We ran r²SCAN on LiHfRhSi (No. 216) and found that its lattice constant a is 6.115 Å, its density is 9.190 g/cm³ and its mean distance to the nearest neighbour is 2.648 Å.
We ran r²SCAN on Ba2CoGa (No. 160) ([11-20] axis strained uniaxially by -0.5%) and found that its lattice constant a is 4.297 Å, its lattice constant c is 26.80 Å, its density is 4.708 g/cm³, its mean distance to the nearest neighbour is 2.889 Å, its shortest distance from Co to its first shell of neighbours is 2.473 Å and its longest distance from Co to its first shell of neighbours is 2.481 Å.
We ran HSE06 on MgLa2O4 (No. 64) and found that its lattice constant a is 5.503 Å, its lattice constant b is 12.41 Å, its lattice constant c is 5.612 Å, its density is 6.345 g/cm³ and its mean distance to the nearest neighbour is 2.150 Å.
When Bi2OS2 (Cmc21) is calculated with r²SCAN, the lattice constant a is 3.924 Å, the lattice constant b is 15.40 Å, the lattice constant c is 7.518 Å, the density is 7.282 g/cm³ and the mean distance to the nearest neighbour is 2.439 Å.
When kesterite Cu2ZnSnS4 (+1.2% biaxial strain parallel to (001)) is calculated with r²SCAN, the lattice constant a is 5.479 Å, the lattice constant c is 10.66 Å, the density is 4.560 g/cm³, the mean distance to the nearest neighbour is 2.330 Å, the shortest distance from S to its first shell of neighbours is 2.308 Å and the longest distance from S to its first shell of neighbours is 2.444 Å. When unstrained Cu2ZnSnS4 (kesterite, I-4) is measured, a = 5.427, c = 10.848 Å (X-ray diffraction) and the density is 4.56 g/cm³.
When tetragonal CsN3 is calculated with r²SCAN, the lattice constant a is 6.571 Å, the lattice constant c is 8.087 Å, the density is 3.327 g/cm³ and the mean distance to the nearest neighbour is 1.705 Å. Experimentally, it has a = 6.541, c = 8.091 Å (diffraction) and a density of 3.5 g/cm³ (approximate).
We ran HSE06 on wurtzite-kesterite Ag2ZnSnS4 (+1.5% biaxial strain parallel to (001)) and found that its lattice constant a is 6.727 Å, its lattice constant b is 6.985 Å, its lattice constant c is 10.51 Å, its density is 4.625 g/cm³, its mean distance to the nearest neighbour is 2.425 Å and its shortest distance from Sn to its first shell of neighbours is 2.406 Å. In experiments on unstrained Ag2ZnSnS4 (pirquitasite, I-4), the density is 4.822 g/cm³ (X-ray density, natural mineral).
We ran r²SCAN+D3(BJ) on gamma-InSe (No. 160) and found that its lattice constant a is 4.023 Å, its lattice constant c is 25.32 Å, its density is 5.441 g/cm³, its mean distance to the nearest neighbour is 2.644 Å and its shortest distance from In to another atom is 2.644 Å. When InSe (R3m) is measured, a = 4 Å (rhombohedral, X-ray diffraction) and the density is 5.53 g/cm³ (rhombohedral).
When ordered AlP0.2As0.4Sb0.4 (No. 44) is calculated with r²SCAN, the lattice constant a is 4.128 Å, the lattice constant b is 4.129 Å, the lattice constant c is 29.15 Å, the density is 3.738 g/cm³ and the mean distance to the nearest neighbour is 2.497 Å.
When TiTe3 (No. 11) (at p = 4 GPa) is calculated with r²SCAN+D3(BJ), the lattice constant a is 5.763 Å, the lattice constant b is 3.643 Å, the lattice constant c is 9.586 Å, the density is 7.184 g/cm³, the mean distance to the nearest neighbour is 2.787 Å and the shortest distance from Ti to its first shell of neighbours is 2.779 Å.
We ran r²SCAN on Sc2SSe2 (No. 71) and found that its lattice constant a is 3.738 Å, its lattice constant b is 5.403 Å, its lattice constant c is 11.53 Å, its density is 3.993 g/cm³ and its mean distance to the nearest neighbour is 2.633 Å.
When SrMgSb (No. 139) (at p = 4 GPa) is calculated with r²SCAN, the lattice constant a is 4.489 Å, the lattice constant c is 16.29 Å, the density is 4.728 g/cm³, the mean distance to the nearest neighbour is 3.108 Å, the shortest distance from Sb to its first shell of neighbours is 3.036 Å and the longest distance from Sb to its first shell of neighbours is 3.348 Å.
When arsenopyrite-type IrN2 ([010] axis strained uniaxially by -2.4%) is calculated with HSE06, the lattice constant a is 4.819 Å, the lattice constant b is 4.754 Å, the lattice constant c is 4.860 Å, the density is 13.82 g/cm³, the mean distance to the nearest neighbour is 1.602 Å and the shortest distance from Ir to its first shell of neighbours is 1.991 Å.
When ordered CuIn0.5Al0.5S0.5Se1.5 (No. 1) is calculated with r²SCAN, the lattice constant a is 5.621 Å, the lattice constant b is 5.625 Å, the lattice constant c is 6.856 Å, the density is 5.036 g/cm³ and the mean distance to the nearest neighbour is 2.356 Å.
We ran HSE06 on AcScTeO6 (No. 149) ([0001] axis strained uniaxially by +1%) and found that its lattice constant a is 5.348 Å, its lattice constant c is 5.357 Å, its density is 6.202 g/cm³, its mean distance to the nearest neighbour is 2.012 Å, its shortest distance from Ac to its first shell of neighbours is 2.550 Å and its longest distance from Ac to its first shell of neighbours is 2.550 Å.
When HgMn3S2Te2 (No. 8) is calculated with PBEsol, the lattice constant a is 26.73 Å, the lattice constant b is 4.134 Å, the lattice constant c is 7.064 Å, the density is 5.834 g/cm³, the mean distance to the nearest neighbour is 2.455 Å and the β of the conventional cell is 93.06 °.